{"compound": "D022 TiAl3", "space_group": "I4/mmm", "method": "r2SCAN", "density of states N(E) averaged over approximately E_F ± 0.4 eV [states/eV per atom]": 0.412}
{"compound": "Na3Cl2Br", "space_group": "P-6m2, No. 187", "system": "(11-20) surface, 6.0 Å slab", "method": "PBE", "E_vac − E_VBM [eV]": 6.23}
{"compound": "In2GaAlN4", "space_group": "P3m1, No. 156", "system": "(11-20) surface, 8.4 Å slab", "method": "LDA", "theoretical smallest direct gap [eV]": 0.744}
{"compound": "orthorhombic As", "system": "2D form, number of layers: 2", "method": "r²SCAN+D3(BJ)", "cleavage energy E_cl [J m⁻²]": 0.48}
{"compound": "wurtzite InP", "space_group": "P63mc", "system": "neutral P-on-In antisite, 36-atom cell", "method": "PBEsol", "avg. 1NN radial relaxation around the defect (+ outward, − inward) [angstrom]": -0.157, "maximum displacement of a host atom from its unrelaxed position [angstrom]": 0.227}
{"compound": "Ba2SnO4", "system": "(001)-cut slab, ~13 Å thick", "method": "HSE06@PBE", "theoretical electronic band gap [eV]": 3.94}
{"compound": "NdB6", "space_group": "Pm-3m, No. 221", "method": "LAK", "spin polarization near the Fermi level [%]": 80.81, "maximum site-projected spin moment [μB]": 3.026, "experimental value": "ordered moment 1.74 μB (for Nd, roughly)"}
{"compound": "TlBiF4", "space_group": "P-42_1m, No. 113", "method": "HSE06@PBE", "theoretical electronic band gap [eV]": 4.80}
{"compound": "IrO2", "system": "(100) film, about 11 Å thick, with S for the outermost O", "method": "PBEsol", "density of states N(E) averaged over approximately E_F ± 0.2 eV [states/eV per atom]": 0.613}
{"compound": "Mo3ReS5TeSe2", "space_group": "Pm", "method": "LDA", "density of states N(E) averaged over approximately E_F ± 0.4 eV [states/eV per atom]": 0.281}
{"compound": "TiPtSi2", "space_group": "Pmn2_1, No. 31", "system": "(100) surface, 5.4 Å slab", "method": "PBEsol", "remark": "doubtful: it includes the strain energy of another functional's geometry", "surface energy [J m⁻²]": 2.00}
{"compound": "Sc2PBr3", "space_group": "P4/mmm", "system": "neutral Br vacancy (4-fold site), 24-atom cell", "method": "PBEsol", "remark": "doubtful", "density of states N(E) averaged over approximately E_F ± 0.4 eV [states/eV per atom]": 0.469}
{"compound": "CaCu5-type LaNi5", "space_group": "P6/mmm", "system": "neutral La vacancy, 36-atom cell, La-rich", "method": "PW91", "remark": "doubtful: it includes the strain energy of another functional's geometry", "defect formation energy [eV]": 3.97}
{"compound": "Y3Sc2AlN6", "space_group": "P3m1, No. 156", "system": "V(N)⁰ defect (site 5 of 6), calculated in a cell of 36 atoms", "method": "r2SCAN", "avg. 1NN radial relaxation around the defect (+ outward, − inward) [angstrom]": 0.095, "maximum displacement of a host atom from its unrelaxed position [angstrom]": 0.120}
{"compound": "K2Na3Cl5", "space_group": "I4/mmm", "system": "(100) surface, 8.4 Å film", "method": "PBEsol", "electron affinity [eV]": 1.69}
{"compound": "In5P4As", "space_group": "Imm2", "system": "(100) surface, 4.2 Å film", "method": "RPBE", "E_vac − E_VBM [eV]": 5.14}